Computed values

Task: estimate the r²SCAN+rVV10 result for Mg₃SeS₂ (Immm).
Answer: atomic volume 18.4 A^3/atom

Q: What does r²SCAN+D4 give for Ra₂P (R3̄m)?
A: The atomic volume is 54.6 A^3/atom.

Q: What does r²SCAN+rVV10 give for ordered CaTe₀.₅Se₀.₅ (P6₃/mmc)?
A: The atomic volume is 28.9 A^3/atom.

Q: What does vdW-DF-cx give for ordered W₀.₅Mo₀.₅Te₂ (Pmc2₁)?
A: The atomic volume is 24.8 A^3/atom.

Task: estimate the r2SCAN result for Rb2C2O4 (Pbam).
Answer: atomic volume 16.1 A^3/atom
As measured, it has a volume of 16.09 Å³/atom (diffraction).

Q: What does r²SCAN+rVV10 give for Ga₂Zr₆Sc₃Ge₆Te (Pmmn)?
A: The atomic volume is 19.5 A^3/atom.

Task: estimate the HSEsol result for In₂Ba₃P₄ (C2/c).
Answer: atomic volume 29.3 A^3/atom

Task: estimate the r2SCAN result for Ti₅ScN₃ (Imma).
Answer: atomic volume 13.1 A^3/atom

Task: estimate the HSE06 result for zinc orthotitanate (Pnma).
Answer: atomic volume 13.8 A^3/atom
Measurements on Zn2TiO4 (P4322) find a volume of 10.81 Å³/atom (diffraction).

Q: What does HSE06 give for USrBa₂O₆ (I4/mmm) (NM calculation)?
A: The atomic volume is 17.7 A^3/atom.

Task: estimate the r2SCAN result for antiperovskite Cr₃AsN.
Answer: atomic volume 11.9 A^3/atom
Experiment gives it a volume of 11.59 Å³/atom (diffraction).

Q: What does r2SCAN give for HgSr₂₆O₂₇ (Fm3̄m) (NM calculation)?
A: The atomic volume is 17.1 A^3/atom.